DFT results

Ba3ZrSn2O9 (P-3m1) by SevenNet-l3i5 (machine-learned potential) (remark: without LO-TO splitting) => highest-frequency Γ mode without LO–TO splitting 742 cm⁻¹
RhCd2 (P4/mmm), +1.6% biaxial strain in the (001) plane, other dimensions held by MACE-MPA-0 (machine-learned potential) (remark: without LO-TO splitting) => highest-frequency Γ mode without LO–TO splitting 178 cm⁻¹
NaAuTe (P4/nmm) by r²SCAN (remark: without LO-TO splitting) => highest-frequency Γ mode without LO–TO splitting 150 cm⁻¹
MoSSe (P-6m2), +1.5% biaxial strain in the (0001) plane, other dimensions held by LDA (remark: without LO-TO splitting) => highest-frequency Γ mode without LO–TO splitting 455 cm⁻¹; vs observed: MoSSe (Janus 2H-type monolayer, P3m1): highest zone-centre phonon = 444 cm⁻¹ (monolayer, 10 K, Raman)
Ba2Pt5Pd5 (Cmmm) by PET-OMat-S (machine-learned potential) (remark: without LO-TO splitting) => highest-frequency Γ mode without LO–TO splitting 225 cm⁻¹
Sr3ZrSn2O9 (Pmm2) by PBEsol (remark: without LO-TO splitting) => highest-frequency Γ mode without LO–TO splitting 780 cm⁻¹
rock-salt TiN (Fm-3m), +1.5% biaxial strain in the (001) plane by AM05 (remark: without LO-TO splitting) => highest-frequency Γ mode without LO–TO splitting 551 cm⁻¹
AuPt (P4/mmm) by PBEsol (remark: without LO-TO splitting) => highest-frequency Γ mode without LO–TO splitting 175 cm⁻¹